According to DFT (r2SCAN), GaBP2 in P-4m2 has a volume of 15.8 Å³/atom. According to PBE+D3(BJ), 2H-tungsten diselenide in P6_3/mmc (+0.5% biaxial strain in the (0001) plane) has a volume of 20.0 Å³/atom. As measured, unstrained WSe2 (P63/mmc) has a volume of 20.15 Å³/atom (diffraction). According to DFT (PBE), TiZrSi4 in F222 (+1.2% uniaxial strain along [100]) has a volume of 15.6 Å³/atom. According to SevenNet-l3i5+D3(BJ) (machine-learned potential), lanthanum yttrium oxide in P3m1 (-0.5% biaxial strain in the (10-10) plane) has a volume of 14.9 Å³/atom. At the MACE-MPA-0 (machine-learned potential) level, YB5C in P4mm shows a volume of 9.6 Å³/atom. At the DFT (r2SCAN) level, fluorite-type LaH2 in Fm-3m shows a volume of 15.1 Å³/atom. In experiments on it, the volume is 15.00 Å³/atom (diffraction). At the MS2 level, zinc-blende cadmium selenide in F-43m shows a volume of 28.5 Å³/atom. Measurements on CdSe (P63mc) find a volume of 28.05 Å³/atom (diffraction). At the GFN1-xTB (tight binding) level, SnPb4Se5 in R-3m (-0.5% biaxial strain in the (0001) plane) shows a volume of 25.1 Å³/atom. According to DFT (PBE), HfMg4SiO8 in C2/m (at 4 GPa) has a volume of 10.7 Å³/atom. At the r2SCAN+D3(BJ) level, In2GaSe2S2 in P3m1 (at 8 GPa) shows a volume of 22.2 Å³/atom. According to PET-OMAD-S (machine-learned potential), Zr2SrCaO6 in P4/mmm (at 20 GPa) has a volume of 12.6 Å³/atom. According to SevenNet-l3i5 (machine-learned potential), AlInCs2H6 in Fm-3m has a volume of 17.5 Å³/atom.